Within GFN1-xTB (tight binding), delta-VN is found to have a polycrystalline longitudinal elastic wave velocity vl of 5.837 km s⁻¹, a polycrystalline transverse sound velocity of 2.604 km s⁻¹ and a ΘD (elastic) of 432.6 K. Measurements on VN (Fm-3m) find a Debye temperature of 527 K (NaCl type, 298 K, diffraction, X-ray Debye-Waller factors).
Within SevenNet-0 (machine-learned potential), CoPtSi (F-43m, cubic) is found to have a polycrystalline longitudinal elastic wave velocity vl of 4.849 km s⁻¹, a polycrystalline transverse sound velocity of 1.967 km s⁻¹ and a ΘD (elastic) of 274.4 K.
Al5InP6 (Pmm2, orthorhombic) was studied in PBEsol, where its polycrystalline longitudinal elastic wave velocity vl equals 7.036 km s⁻¹, its polycrystalline transverse sound velocity equals 3.894 km s⁻¹ and its ΘD (elastic) equals 466.8 K.
Within PET-MAD-S 1.6 (machine-learned potential), Se (Pm-3m, cubic) is found to have a polycrystalline longitudinal elastic wave velocity vl of 4.053 km s⁻¹, a polycrystalline transverse sound velocity of 1.713 km s⁻¹ and a ΘD (elastic) of 204.8 K. In experiments on Se (amorphous), the longitudinal speed of sound is 1.84 km/s (290 K) and the transverse speed of sound is 0.96 km/s (290 K). In experiments on Se (trigonal, P3121), the Debye temperature is 151 K (measured at about half the Debye temperature).
rock-salt GdS was studied in MACE-MPA-0 (machine-learned potential) (remark: not the ground state), where its polycrystalline longitudinal elastic wave velocity vl equals 4.444 km s⁻¹, its polycrystalline transverse sound velocity equals 2.553 km s⁻¹ and its ΘD (elastic) equals 300.5 K. In experiments on it, the Debye temperature is 325 K (NaCl structure, from elastic constants).
AuLi3O (Pm-3m, cubic) was studied in SevenNet-0 (machine-learned potential), where its polycrystalline longitudinal elastic wave velocity vl equals 3.961 km s⁻¹, its polycrystalline transverse sound velocity equals 2.113 km s⁻¹ and its ΘD (elastic) equals 296.9 K.
Within PET-OMat-S (machine-learned potential), GaCd3N (Pm-3m, cubic) is found to have a polycrystalline longitudinal elastic wave velocity vl of 3.329 km s⁻¹, a polycrystalline transverse sound velocity of 1.170 km s⁻¹ and a ΘD (elastic) of 145.4 K.
Within PET-OMat-S (machine-learned potential), CoCdCr4O8 (F-43m) (remark: not the ground state) is found to have a polycrystalline longitudinal elastic wave velocity vl of 6.949 km s⁻¹, a polycrystalline transverse sound velocity of 3.655 km s⁻¹ and a ΘD (elastic) of 539.3 K.
MgAu3 (Pm-3m, cubic) was studied in EAM (force field), where its polycrystalline longitudinal elastic wave velocity vl equals 3.392 km s⁻¹, its polycrystalline transverse sound velocity equals 1.377 km s⁻¹ and its ΘD (elastic) equals 178.4 K.
wurtzite SiC (wurtzite starting geometry) was studied in vdW-DF-cx, where its polycrystalline longitudinal elastic wave velocity vl equals 12.21 km s⁻¹, its polycrystalline transverse sound velocity equals 7.709 km s⁻¹ and its ΘD (elastic) equals 1151 K. As measured, SiC (3C, F-43m) has a Debye temperature of 1200 K (quoted as acoustic-phonon Debye temperature, approximate). As measured, SiC (phase not stated) has a longitudinal speed of sound of 12.18 km/s (ceramic, SiC-B grade, density 3.23 g/cm3) and a transverse speed of sound of 7.57 km/s (typical polycrystalline ceramic, density 3.16 g/cm3).
zinc-blende Si0.5Ge0.5 was studied in PBE, where its polycrystalline longitudinal elastic wave velocity vl equals 6.245 km s⁻¹, its polycrystalline transverse sound velocity equals 3.838 km s⁻¹ and its ΘD (elastic) equals 450.6 K.
ordered GaSb0.25As0.75 (P-43m, cubic) (in the In4SbAs3 lattice) was studied in GFN1-xTB (tight binding), where its polycrystalline longitudinal elastic wave velocity vl equals 3.394 km s⁻¹, its polycrystalline transverse sound velocity equals 2.097 km s⁻¹ and its ΘD (elastic) equals 222.2 K.
inverse perovskite PbSr3O was studied in PBEsol, where its polycrystalline longitudinal elastic wave velocity vl equals 4.018 km s⁻¹, its polycrystalline transverse sound velocity equals 2.510 km s⁻¹ and its ΘD (elastic) equals 274.7 K.
half-Heusler SnPdZr was studied in PBE (remark: doubtful: the cell isn't fully relaxed), where its polycrystalline longitudinal elastic wave velocity vl equals 4.910 km s⁻¹, its polycrystalline transverse sound velocity equals 2.641 km s⁻¹ and its ΘD (elastic) equals 314.9 K.
ZnMo3N (Pm-3m, cubic) was studied in PET-OMat-S (machine-learned potential), where its polycrystalline longitudinal elastic wave velocity vl equals 6.533 km s⁻¹, its polycrystalline transverse sound velocity equals 3.453 km s⁻¹ and its ΘD (elastic) equals 479.8 K.
Co3Fe (Pm-3m) was studied in MACE-MPA-0 (machine-learned potential), where its polycrystalline longitudinal elastic wave velocity vl equals 4.950 km s⁻¹, its polycrystalline transverse sound velocity equals 2.349 km s⁻¹ and its ΘD (elastic) equals 350.5 K.
CsCl-type AgSc was studied in MACE-MPA-0 (machine-learned potential), where its polycrystalline longitudinal elastic wave velocity vl equals 4.337 km s⁻¹, its polycrystalline transverse sound velocity equals 2.334 km s⁻¹ and its ΘD (elastic) equals 283.7 K.
B1 LaP was studied in MACE-MPA-0 (machine-learned potential), where its polycrystalline longitudinal elastic wave velocity vl equals 5.090 km s⁻¹, its polycrystalline transverse sound velocity equals 3.051 km s⁻¹ and its ΘD (elastic) equals 331.8 K.
Pd was studied in EAM (force field), where its polycrystalline longitudinal elastic wave velocity vl equals 4.658 km s⁻¹, its polycrystalline transverse sound velocity equals 2.027 km s⁻¹ and its ΘD (elastic) equals 278.1 K. In the lab, it shows a longitudinal speed of sound of 4.599 km/s (298 K, quasi-isotropic), a transverse speed of sound of 1932 m/s (polycrystal, 293 K) and a Debye temperature of 275 K.
Within GFN1-xTB (tight binding), B1 GaN is found to have a polycrystalline longitudinal elastic wave velocity vl of 5.662 km s⁻¹, a polycrystalline transverse sound velocity of 3.230 km s⁻¹ and a ΘD (elastic) of 480.4 K. In experiments on GaN (P63mc), the longitudinal speed of sound is 7.799 km/s (single crystal, average of measured single-crystal elastic constants) and the transverse speed of sound is 4.444 km/s (single crystal, average of measured single-crystal elastic constants). In experiments on GaN (wurtzite, P63mc), the Debye temperature is 600 K.
Within SevenNet-l3i5 (machine-learned potential), rock-salt NiO (remark: not the ground state) is found to have a polycrystalline longitudinal elastic wave velocity vl of 6.448 km s⁻¹, a polycrystalline transverse sound velocity of 3.547 km s⁻¹ and a ΘD (elastic) of 557.5 K. Measurements on it find a longitudinal speed of sound of 6.6 km/s (293 K), a transverse speed of sound of 3.65 km/s (298 K) and a Debye temperature of 595 K (single crystal, calorimetric, low-temperature specific heat).
Within PET-OMat-S (machine-learned potential), Co3Ni (Pm-3m, cubic) is found to have a polycrystalline longitudinal elastic wave velocity vl of 5.818 km s⁻¹, a polycrystalline transverse sound velocity of 3.255 km s⁻¹ and a ΘD (elastic) of 487.7 K.
Within PET-OMat-S (machine-learned potential), cubic TiPbO3 (Pm-3m, cubic) is found to have a polycrystalline longitudinal elastic wave velocity vl of 5.998 km s⁻¹, a polycrystalline transverse sound velocity of 3.334 km s⁻¹ and a ΘD (elastic) of 476.0 K. In experiments on TiPbO3 (P4mm), the Debye temperature is 337 K (polycrystal, calorimetric, specific heat).
Within PBE, AuPt (P-6m2, hexagonal) is found to have a polycrystalline longitudinal elastic wave velocity vl of 3.593 km s⁻¹, a polycrystalline transverse sound velocity of 1.554 km s⁻¹ and a ΘD (elastic) of 203.8 K.
Within r2SCAN, B1 ScN is found to have a polycrystalline longitudinal elastic wave velocity vl of 10.12 km s⁻¹, a polycrystalline transverse sound velocity of 6.272 km s⁻¹ and a ΘD (elastic) of 913.4 K. Measurements on it find a Debye temperature of 721 K.
Within PBEsol, rock-salt GeS (Fm-3m) is found to have a polycrystalline longitudinal elastic wave velocity vl of 5.635 km s⁻¹, a polycrystalline transverse sound velocity of 3.438 km s⁻¹ and a ΘD (elastic) of 424.1 K.
Within PET-OMat-S (machine-learned potential), half-Heusler NiTiSi is found to have a polycrystalline longitudinal elastic wave velocity vl of 7.089 km s⁻¹, a polycrystalline transverse sound velocity of 4.181 km s⁻¹ and a ΘD (elastic) of 566.2 K.
Within PET-OMat-S (machine-learned potential), Pd2Si (Fm-3m, cubic) is found to have a polycrystalline longitudinal elastic wave velocity vl of 4.886 km s⁻¹, a polycrystalline transverse sound velocity of 2.026 km s⁻¹ and a ΘD (elastic) of 272.9 K. As measured, Pd2Si (P-62m) has a Debye temperature of 337 K (calorimetric, low-temperature specific heat).
C15 YNi2 was studied in PET-OMat-S (machine-learned potential), where its polycrystalline longitudinal elastic wave velocity vl equals 4.904 km s⁻¹, its polycrystalline transverse sound velocity equals 2.509 km s⁻¹ and its ΘD (elastic) equals 337.0 K. Experimentally, YNi2 (F-43m) has a Debye temperature of 295 K (polycrystal, calorimetric, Cp/T against T² below 4 K).
CdTe was studied in Stillinger-Weber (force field), where its polycrystalline longitudinal elastic wave velocity vl equals 3.435 km s⁻¹, its polycrystalline transverse sound velocity equals 1.843 km s⁻¹ and its ΘD (elastic) equals 189.2 K. Experiment gives it a longitudinal speed of sound of 3.35 km/s (zincblende), a transverse speed of sound of 1.7 km/s (zincblende, 300 K) and a Debye temperature of 158 K.
Within PBEsol, In2NiCo (P4/mmm, tetragonal) is found to have a polycrystalline longitudinal elastic wave velocity vl of 4.699 km s⁻¹, a polycrystalline transverse sound velocity of 2.362 km s⁻¹ and a ΘD (elastic) of 321.4 K.
Within PET-OMat-S (machine-learned potential), HgNdMgRb (F-43m, cubic) (remark: not the ground state) is found to have a polycrystalline longitudinal elastic wave velocity vl of 2.475 km s⁻¹, a polycrystalline transverse sound velocity of 1.300 km s⁻¹ and a ΘD (elastic) of 134.3 K.